DFT results

Sc3Al in Pm-3m, No. 221
functional: LDA
DOS within ~0.2 eV of EF: 1.317 states/eV per atom
⟨vF⟩: 2.424 10⁵ m/s
arithmetic mean of the Voigt and Reuss shear moduli: 45.46 GPa
aggregate Young's modulus Y (VRH): 111.8 GPa
elastic stiffness c11: 115.0 GPa
elastic stiffness c12: 45.72 GPa

Zr6GaSi in P-6m2
functional: PET-OMAD-S (machine-learned potential)
atomic volume: 19.6 Å³ per atom

Y2Al3Si2 in C2/m, -3.6% biaxial strain in the (100) plane, other dimensions held
functional: r2SCAN+SOC
DOS within ~0.2 eV of EF: 0.276 states/eV per atom

C6H14F2N2O10Sn2 in P-1, at 2 GPa
functional: sX-LDA
calculated minimum direct band gap: 3.495 eV
hole effective mass mh* harmonically averaged over directions: 2.183 m0

MnRh4CuGa2 in P4/mmm
functional: SCAN
DOS within ~0.2 eV of EF: 0.742 states/eV per atom
electron spin polarization in an energy window around EF: 36.20 %
maximum spin magnetic moment on a single atom: 3.753 Bohr magnetons

Al2GeSe in I-42d, No. 122
functional: HSE06
enthalpy of formation: -0.43 eV per atom

Rb4HfSe4 in I-42m, No. 121, +1.5% equibiaxial strain in (001)
functional: RS-DDH
calculated VBM–CBM gap: 4.23 eV

TaCuAl in Imma, No. 74
functional: HISS
min. optical phonon freq. at Γ (imag. as negative): 123.8 1/cm

FeCo3Pd4Ni6 in Pm, No. 6
functional: HSE06
remark: doubtful: the cell isn't fully relaxed
calculated VBM–CBM gap: 0.00 eV

BeZnSeTe in Pmm2, No. 25
functional: MACE-MPA-0 (machine-learned potential)
atomic volume: 23.2 Å³ per atom

SnO2 in Fd-3m, No. 227, -3.6% axial strain in the [110] direction
functional: r2SCAN
atomic volume: 14.6 Å³ per atom
observed: unstrained SnO2 (P42/mnm): volume 11.97 Å³/atom (diffraction)

Sr2NiCuP2 in P-6m2, No. 187
functional: PET-OMat-S (machine-learned potential)
bulk modulus B0: 69 GPa

CdHg3MgTe5 in R3m
functional: TASK
calculated VBM–CBM gap: 0.41 eV

AgMnS2 in P63/mmc, No. 194, keeping the AgNiS2 lattice
functional: HSE06
magnetic moment: 0.50 μB per atom

BaAsP2 in P-1, No. 2
functional: PET-OMAD-S (machine-learned potential)
bulk modulus B0: 43 GPa

LiCuSO4 in I-4, No. 82
functional: B1WC
atomic volume: 12.0 Å³ per atom

SrP in P63/mmc, No. 194, initially wurtzite
functional: MS-PBEl
remark: doubtful: it includes the strain energy of another functional's geometry
total-energy difference E − E_C2/m: 420.7 meV atom⁻¹

C3F3BrN2S3 in P21/m, No. 11
functional: r2SCAN+D3(BJ)+SOC
remark: doubtful
hole effective mass mh* harmonically averaged over directions: 2.562 m0

Hf3Fe4In in R-3m, No. 166
functional: r2SCAN
enthalpy of formation: 0.01 eV per atom

IrCuC4 in Cmmm, No. 65
functional: PBEsol
remark: without LO-TO splitting
top zone-centre optical mode: 764 1/cm

C3H12AlN in R3m, No. 160, keeping the C3H12GaN lattice
functional: HSE06+D3(BJ)
conduction-band effective mass: 1.59 m0

BaAl2Hf2O8 in P-3, No. 147, keeping the BaAl2Ti2O8 lattice
functional: LAK
conduction-band effective mass: 0.51 m0

Ti8Ge in I4/mmm
functional: BLYP
DOS within ~0.2 eV of EF: 1.228 states/eV per atom

Fe2Co2Pd3 in R3m, No. 160, +2.4% equibiaxial strain in (0001)
functional: PBEsol
calculated VBM–CBM gap: 0.00 eV